Computed values

According to HSE06+D3(BJ), CH8N4O4Te in P-1 (+2% biaxial strain in the (100) plane) has a mean electron effective mass of 0.98 electron masses.
According to PET-OMat-S (machine-learned potential), InAl5P3Sb3 in P3m1 has a formation energy of -0.25 eV per atom.
According to GGA-PBEsol, brookite (TiO2) (+1.8% shear, axes [001] and [100]) has a mean electron effective mass of 1.42 electron masses. In experiments on unstrained TiO2 (anatase, I41/amd), the electron mass is 1 m_e (approximate).
According to SevenNet-l3i5 (machine-learned potential), Co3CuInSn in P3m1 (remark: without LO-TO splitting) has a highest zone-center phonon frequency of 230 cm⁻¹.
According to v2-sregTM, SrCu2O3 in Pmmn ((010) biaxial strain, ε = -0.8%) has a density of states within about 0.4 eV of the Fermi level of 0.302 states/eV per atom.
According to r2SCAN meta-GGA, UPdCu4 in F-43m has a formation energy of -0.07 eV per atom.
According to PET-MAD-S 1.6 (machine-learned potential), Rb2CaBr2I2 in I4/mmm has a bulk modulus of 14 GPa.
According to DFT-LDA, Np2Pt2Sn in P4/mbm has a net magnetic moment of 1.41 μB per atom.
At the rev-vdW-DF2 level, Pb4Bi4Se5Te5 in Pm shows a mean electron effective mass of 0.15 electron masses.
According to GGA-PBEsol, PdNi2AgIn6 in Pm has a density of states within about 0.2 eV of the Fermi level of 0.263 states/eV per atom.
According to r2SCAN meta-GGA, Ga2Al3BAs6 in Cm ((010) biaxial strain, ε = +2.4%) has a calculated band gap of 0.70 eV.
According to r2SCAN+rVV10, TaMoCo5Rh in P4/mmm (remark: doubtful: a missing or small moment may come from starting with too little spin, or none) has a formation energy of -0.03 eV per atom.
According to HSE06 hybrid DFT, GeBi2Te4 in R-3m (-3.6% uniaxial strain along [11-20], other dimensions held) has a calculated smallest direct gap of 0.835 eV. Measurements on unstrained GeBi2Te4 (R-3m) find a band gap of 0.18 eV.
At the HSE06 hybrid DFT level, La4O3 in I4/mmm (+1% biaxial strain in the (001) plane) shows a calculated band gap of 0.00 eV.
At the r2SCAN meta-GGA level, MgHg3Se4 in Pc (uniaxial strain ∥ [001]: +2%) shows a lattice constant a of 7.520 Å, a lattice constant b of 8.576 Å, a lattice constant c of 7.669 Å, a density of 6.764 g/cm³, a mean distance to the nearest neighbour of 2.630 Å and a shortest distance from Hg to its first shell of neighbours of 2.671 Å.
According to r2SCAN meta-GGA, PbHg2ZnSe4 in Pm has a volume of 29.8 Å³ per atom.
At the HSE06 hybrid DFT level, Mg3HfTi2Ag6 in Cmmm (uniaxial strain ∥ [100]: -2%) shows a density of states within about 0.4 eV of the Fermi level of 0.439 states/eV per atom, a spin polarisation near the Fermi level of 12.68 % and a largest spin moment on one atom of 1.222 μB.
According to r2SCAN meta-GGA, Y5C in R-3m (uniaxial strain ∥ [1-100]: -1.2%) has a calculated band gap of 0.00 eV.
According to HSE06+D3(BJ), As4Se2S3 in C2/c (-1.2% uniaxial strain along [100]) has an onset of strong absorption (10 per μm) of 2.198 eV, a reflectance at 589 nm of 32.90 %, a refractive index at 589 nm of 3.671, a refractive index at 193 nm of 2.068 and an extinction coefficient at 193 nm of 1.856.
At the DFT-LDA level, Cs3H2F in Cmcm (remark: doubtful: it includes the strain energy of another functional's geometry) shows an energy relative to the I4/mmm order of -2.472 meV/atom.
At the MS0 level, Co4SSe3 in Pmn21 shows a density of states within about 0.4 eV of the Fermi level of 0.420 states/eV per atom.
According to HSE06+D3, C16H2Br2F10N4 in P-1 (at 6 GPa) has a lattice constant a of 4.519 Å, a lattice constant b of 8.229 Å, a lattice constant c of 9.569 Å, a density of 2.904 g/cm³, a mean distance to the nearest neighbour of 1.335 Å and a shortest distance from C to its first shell of neighbours of 1.074 Å. When C16H2Br2F10N4 (P-1) is measured, a = 4.959, b = 8.559, c = 10.259 Å (single crystal, 100 K, single-crystal X-ray diffraction, on the paper's own axes).
According to MACE-MPA-0 (machine-learned potential), PbSi5Ge6 in P3m1 has a volume of 23.3 Å³ per atom.
At the r2SCAN meta-GGA level, Ag2CdSnTe4 in I-42m (+2% uniaxial strain along [001], other dimensions held) shows a mean distance to the nearest neighbour of 2.812 Å, a shortest distance from Ag to its first shell of neighbours of 2.800 Å and a longest distance from Ag to its first shell of neighbours of 2.800 Å.